Simulation summary

We ran r2SCAN linear response, Monte Carlo on Zr2Fe3Si [P63/mmc] (transition: Curie) and found that its TC (linear response) is 710 K.

When La3Te4 [I-43d] is calculated with r²SCAN, the volume per atom is 32.7 A^3/atom. As measured, it has a volume of 31.79 Å³/atom (diffraction).